First-principles data

Ge3S2Te4 (P3m1), +0.5% biaxial strain in the (0001) plane by r2SCAN+rVV10 => density of states within about 0.2 eV of the Fermi energy 0.600 states/eV per atom, energy difference ΔE with respect to the unstrained lattice 0.385 meV per atom, half-trace of the in-plane stress tensor (compression negative) 0.480 GPa
BaRh2O6 (P-31m) by r2SCAN meta-GGA (remark: doubtful: the average over energy may be far from the value at the Fermi level itself, and can even change the other way) => density of states within about 0.2 eV of the Fermi energy 0.526 states/eV per atom
NiSe2 (C2/m), +3.6% biaxial strain in the (001) plane, other dimensions held by BLYP => density of states within about 0.2 eV of the Fermi energy 0.576 states/eV per atom
BeZnPb2As4 (I-42m) by PBEsol+D3 => density of states within about 0.2 eV of the Fermi energy 0.073 states/eV per atom
Nd2CuO4 (I4/mmm), at 1.5 GPa by DFT (PBEsol) => density of states within about 0.2 eV of the Fermi energy 1.668 states/eV per atom, spin polarisation in the vicinity of the Fermi level 95.43 %, maximum local spin moment 2.711 μ_B; vs experiment: Nd2CuO4 (I4/mmm): ordered moment 1.3 μB (for Nd, roughly, at 0.4 K, by neutron scattering, on a single crystal)
AuSn4InSb4 (P2), at 3 GPa by DFT (PBEsol) => density of states within about 0.2 eV of the Fermi energy 0.482 states/eV per atom
Zr2O (P4_2/mnm) by rMS-RPBEl => density of states within about 0.2 eV of the Fermi energy 0.496 states/eV per atom
GeC (P-4m2), on the lattice of SiC by MS-B86bl => density of states within about 0.2 eV of the Fermi energy 0.280 states/eV per atom